First-principles data

NaHTe (No. 11); PBEsol; volume: 23.1 Å³ per atom
Ge2Zn2STe3 (No. 123); r²SCAN; energy of formation: -0.15 eV per atom
GeTiO3 (No. 99), at 12 GPa; OFR2; calculated band gap: 1.56 eV
HfZr3STe7 (No. 156), -1.6% biaxial strain in the (0001) plane; MVS; density of states within about 0.4 eV of the Fermi level: 0.222 states/eV per atom
scheelite-type LuAsO4; PBEsol; energy of formation: -2.42 eV per atom
C7H11NO5 (P-1), +2% uniaxial strain along [010]; r2SCAN+D3(BJ) (remark: doubtful); mean electron mass: 6.67 electron masses
IrCuAl2 (Cmme); rMS-RPBEl; density of states within about 0.2 eV of the Fermi level: 0.080 states/eV per atom
LaFeCo (No. 74); PBEsol (remark: doubtful: it relaxed to a cell whose proportions differ from the given one's by over 8%); density of states within about 0.2 eV of the Fermi level: 1.073 states/eV per atom; spin polarisation near the Fermi level: -45.73 %; largest spin moment on one atom: 1.904 μB
Cd4MnPd5 (No. 123), spins ferromagnetic; PBEsol; net moment: 0.43 μB per atom
V2Cr4C3N3 (P3m1); r²SCAN; density: 6.476 g/cm³; mean distance to the nearest neighbour: 2.016 Å; lattice constant a: 2.701 Å; lattice constant c: 15.75 Å; mean distance from the Cr site to its 6 nearest neighbours: 2.013 Å
Ru2Co4Cu (No. 160); PBEsol; lattice constant a: 2.552 Å; lattice constant c: 42.98 Å; density: 10.31 g/cm³; mean distance to the nearest neighbour: 2.469 Å
ordered Sc0.2Al0.8N (No. 44); PBEsol; static permittivity: 9.7 [lab value: Sc0.2Al0.8N (alloy, P63mc): static permittivity = 14.6 (film, along c, 295 K, capacitance at 500 kHz)]